Computed values

With PBE+D3(BJ), we obtain for monoclinic GaTe [C2/m] a volume of 29.5 Å³/atom. Measurements on it find a volume of 29.94 Å³/atom (diffraction).

With r²SCAN, we obtain for an In_Si center in Mg₂GeSiO₆ [R3] (site fraction 1/4) an energy of substitution of 6.53 eV.

Calculations on a W_Ti center in rock-salt TiC (site fraction 1/16) with GGA-PBE yield an energy of substitution of 0.90 eV.

With DFT-LDA, we obtain for a 2D sheet of Ti₂Te₂P a work function of 5.21 eV.

With PBEsol+D3(BJ), we obtain for InS [P6₃/mmc] (remark: doubtful: it includes the strain energy of another functional's geometry) an E_form of -0.59 eV atom⁻¹. In experiments on InS (Pnnm), the formation enthalpy is -138.1 kJ/mol (298.15 K).

With PBE+D3(BJ), we obtain for ZrSnSSe₃ [Cm] a volume of 24.5 Å³/atom.

Calculations on a Ga_Ge center in GeSi₂C₂Sn [P3m1] (site fraction 1/9) with GGA-PBE yield a cell length a of 3.519 angstrom, a cell length c of 8.840 angstrom, an average distance from the impurity site to the 3 nearest atoms of 2.304 angstrom and a change in cell volume per atom of -0.033 %.

Calculations on P substituting for Se (next to 3 Hf) in HfTaSe4 [P-3m1] (1 in 16) with r²SCAN+D3(BJ) yield a density of electronic states g(E) within roughly 0.4 eV on either side of the Fermi level of 0.341 states/eV per atom.

Calculations on an In_Si center (site 1 of 2) in SiC [P6̄m2] (site fraction 1/18) with DFT-LDA yield a computed largest energy gap near the Fermi level of 1.287 eV and a computed E_LUMO − E_HOMO of 0.000 eV. When undoped SiC (4H) is measured, the band gap is 3.2 eV (approximate value).

Calculations on a 2D sheet of HfZrSe₃S with PET-MAD-S 1.6+D3(BJ) (machine-learned potential) yield a mixing enthalpy ΔH_mix with respect to HfZrS₄ and HfZrSe₄ in the same 2D structure of 2.074 meV per atom.

Calculations on a Sb_Si center (site 2 of 2) in SnSi₂N₄ [P2₁/m] (site fraction 1/8) with AM05 yield a computed largest energy gap near the Fermi level of 1.252 eV and a computed E_LUMO − E_HOMO of 0.000 eV.

With GGA-PBEsol, we obtain for a neutral Oᵢ center in ordered Ge₀.₁₂₅Si₀.₈₇₅ [R3m] (32 atoms per supercell) a maximum change in position of a host atom of 0.362 angstrom.